r2SCAN gives BaZnGe3 (I4mm) a mean atomic volume of 22.6 Å^3/atom. r2SCAN predicts that KSbSn (P63mc, hexagonal) has a mean atomic volume of 37.1 Å^3/atom. Measurements on it find a volume of 35.89 Å³/atom (diffraction). r2SCAN gives ScRu3B2 (P6/mmm) a shear modulus of 111 GPa and an elastic modulus of 289 GPa. MPB, on r²SCAN with the gap of HSE06 gives LaYScAlO6 (P21) a lower wavelength bound of a waveguide's anomalous-dispersion regime of 533 nm. strained cells' stresses (r²SCAN) predicts that indium(II) sulfide (P63/mmc, hexagonal) (temperature: 900, bands: hse06, carriers: holes, doping: 19) has a longitudinal modulus M passed to AMSET of 40 GPa. r²SCAN+U predicts that O′3-Na3Ni2O6Sb has a shear modulus of 75 GPa and an elastic modulus of 187 GPa. r2SCAN gives N24Ta16Ti3Zr(10-13) (P312, trigonal) a specific surface energy of 2.47 J/m2. HSE06 predicts that Ra2HfTiO6 (Fm-3m) has a mean atomic volume of 14.0 Å^3/atom. r2SCAN gives the (111) surface of Ni4SiB (P4/nbm) (no spin) a specific surface energy of 2.12 J/m2. r²SCAN+rVV10 gives ClGaTe(001) (Pbca, orthorhombic) a VBM depth below vacuum of 6.95 eV. Meep, on r²SCAN with the gap of G0W0@r²SCAN gives AgLaSe2 (P21/c, monoclinic) (gap: G0W0, wavelength: 248, period: 100, width: 30, height: 150) a wire-grid polarisation extinction ratio for 248 nm light of 43.6 dB and a WGP transmission T (λ = 248 nm) of 42 %. r²SCAN+rVV10 gives Dy9F11S8(010) (C2/m, monoclinic) a specific surface energy of 0.70 J/m2.